[r2SCANh] hexagonal Li2O2: formation energy from the elements = -1.52 eV per atom; vs measured: formation enthalpy = -1.644 eV/atom (298.15 K)
[DFT-r2SCAN] hexagonal Zr5CoSb3 [P6_3/mcm]: largest atomic magnetic moment = 1.37 μB, magnetisation μ_0M = 0.00 T, Fermi-level spin polarization magnitude = 0.00 %, E(lowest non-FM order) − E(FM) = -7 meV per magnetic atom
[TASK] tetragonal ordered Mg0.2Zn0.8Se [I-4]: calculated difference between the minimum direct gap and the fundamental gap with the TASK functional = 0.00 eV
[a learned potential, harmonic, on a structure that the potential relaxed and DFT didn't] monoclinic ZnN2H4Te [P2_1], element: N: wavenumber of the lowest-lying q = 0 optical phonon computed with an ML potential (negative for an unstable mode) = 42 1/cm, ML-potential frequency of the top Gamma-point phonon excluding the LO shift = 3468 1/cm, lowest phonon frequency at cell-doubling wavevectors from a machine-learning potential (negative if imaginary) = 1 1/cm, maximum phonon frequency (machine-learning potential) = 3472 1/cm
[Boltzmann equation in PET-MAD, on a structure that the potential relaxed and DFT didn't] monoclinic ordered AgGaTe0.5Se1.5 [C2], temperature: 300: coherence (tunnelling) conductivity normalised to total κ_L at room temperature (BTE, MLIP force constants) = 12.15 %, four-phonon scattering fraction for heat-carrying phonons at room temperature (BTE, MLIP) = 23.6 %, phonon mean-free-path at a normalised accumulated thermal conductivity of 0.5 at room temperature (Peierls–Boltzmann equation, ML interatomic potential) = 14.9 nm, κ_ph(300 K) along a from Boltzmann transport with a machine-learned force field = 0.88 W/m-K, bb component of the lattice thermal conductivity tensor at room temperature (BTE with MLIP force constants) = 0.84 W/m-K, c-axis phonon thermal conductivity κ_ph at room temperature (Boltzmann transport equation, MLFF) = 1.00 W/m-K
[r2SCAN+rVV10] rhombohedral BaZr(BO3)2 [R-3c]: V/N = 13.0 Å^3/atom; vs measured: BaZr(BO3)2 (R3c): volume = 13.07 Å³/atom (diffraction)
[r2SCAN+U+rVV10] alpha-CuV2O6: formation energy from the elements = -1.98 eV per atom
[DFT-r2SCAN] trigonal Sr5Nb4O15 [P-3c1]: phonon mean free path at which the normalized cumulative κ_L reaches 0.5 (BTE with r2SCAN, T = 300 K) = 8.6 nm, 4-phonon to total scattering rate ratio for heat-carrying modes (phonon BTE, r2SCAN, 300 K) = 11.1 %
[HSE06+D3] rhombohedral ordered CdTe0.8S0.2 [R3m]: calculated direct gap E_g^dir = 1.19 eV, mass per unit volume = 5.81 g/cm^3, E_hull (compound itself excluded from the hull) = 32 meV/atom
[DFT-r2SCAN] NdPd2O4 [I41/a], (110) surface: surface formation energy = 1.54 J/m²
[r2SCAN+rVV10] orthorhombic Sn3Te2Se [Pnma]: mass per unit volume = 6.24 g/cm^3, E_hull (compound itself excluded from the hull) = 17 meV/atom, crystal binding energy relative to isolated atoms = 3.35 eV per atom
[AMSET (on r2SCAN's bands)] cubic Ba6ZrO8 [Fm-3m]: μ_e in the photodiode = 19.4 cm²/(V s), μ_h (photodiode) = 5.8 cm²/(V s)
[isotropic Eliashberg theory in r2SCAN] tetragonal Cu8Ga [I4/mmm]: T_c obtained from the isotropic Eliashberg equations with the r²SCAN functional = 0.0 K
[DFT-r2SCAN] Pd2InSe3 [P-3m1] (remark: without scattering by electrons; metallic, and in good metals electrons carry most of the heat; the lattice part leaves out scattering by electrons, so may be too high): electron thermal conductivity k_e at room temperature (WF law) = 12.00 W/m-K, κ_lat along the a axis at room temperature from the phonon Boltzmann equation in r2SCAN = 1.66 W/m-K, lattice thermal conductivity along the b axis at room temperature (BTE, r2SCAN) = 1.66 W/m-K, lattice thermal conductivity along the c axis at room temperature (BTE, r2SCAN) = 1.17 W/m-K, isotropic average of the lattice thermal conductivity tensor at room temperature without isotopic disorder (phonon Boltzmann equation, r2SCAN meta-GGA) = 1.51 W/m-K, κ_L along the highest-κ direction at room temperature (r2SCAN, BTE) = 1.66 W/m-K
[r2SCAN+rVV10] cubic In7Te(311) surface [Fm-3m]: surface formation energy = 0.47 J/m²
[r2SCAN+D4, with independent particles] Bi4Te2Se [P-3m1]: film extinction coefficient at 248 nm = 2.29, Re(ñ) of the film at 248 nm = 0.97
[DFT-r2SCAN] Ce2Fe12P7 [P-6] (remark: the magnetic order is undecided): net magnetization = 0.01 μB/atom
[r2SCAN+rVV10] triclinic CdBiSb [P1]: net magnetization = 0.00 μB/atom
[DFT-r2SCAN] orthorhombic SrZn2O3 [Pmn2_1]: calculated direct gap E_g^dir = 2.06 eV
[DFT-r2SCAN] Ho3CuGeS7 [P63] (remark: 4f moments left out): net magnetization = 0.00 μB/atom
[DFT-r2SCAN] La3As2Cl [Immm], (001) surface: work function φ = 1.48 eV
[DFT-r2SCAN] monoclinic Ca3Cr2Si4O14 [C2/c]: formation energy from the elements = -3.03 eV per atom
[DFT-HSE06] rhombohedral ZnAlPS [R3m]: V/N = 20.2 Å^3/atom
[DFT-r2SCAN] alpha-ThC2 [C2/c]: shear elastic modulus = 53 GPa, elastic modulus = 138 GPa